First-principles data

compound & space group & system & method & remark & calculated band gap [eV] & experimental value \\
\hline
MgCu2SiS4 & I-42m & +0.75% biaxial strain in the (001) plane & ωB97X & - & 7.73 & unstrained MgCu2SiS4 (orthorhombic, Pmn21): band gap = 3.2 eV \\
Co3MgC & Pm-3m & on the lattice of Co3ZnC & HSE & - & 0.00 & - \\
Ba2LaO3F & P4/nmm & - & HSEsol & - & 3.82 & - \\
hexagonal SnPbSeTe & P6$_{3}$mc, No. 186 & - & BEEF-vdW & - & 0.84 & - \\
LiNa2SbSeS3 & Cm & - & r²SCAN & - & 2.06 & - \\
trigonal diphosphorus triselenide (P$_{2}$Se$_{3}$) & P$\bar{3}$m1, No. 164 & with the lattice vectors of As$_{2}$Se$_{3}$ & r²SCAN+D3(BJ) & - & 0.17 & - \\
tetragonal Y$_{3}$Hg$_{2}$In & P4/mmm, No. 123 & - & HSE12s & - & 0.00 & - \\
trigonal BaLaNi$_{2}$As$_{2}$ & P$\bar{3}$m1, No. 164 & - & HSE & - & 0.00 & - \\
orthorhombic thallium(I) orthovanadate (Tl$_{3}$VO$_{4}$) & Imm2, No. 44 & [100] axis strained uniaxially by -1.5% & MN12-SX & - & 3.44 & - \\
Mg2Si & Fm-3m & - & DFT-LDA & doubtful: the gap is so narrow that the bands may be crossed or inverted & 0.12 & band gap = 0.77 eV (extrapolated to 0 K) \\
YTeBr & P4/nmm & - & HSE & - & 1.38 & - \\
hexagonal lead(II) telluride (PbTe) & P6$_{3}$/mmc, No. 194 & - & DD-RSH-CAM & - & 1.57 & PbTe (Fm-3m): band gap = 0.31 eV (direct) \\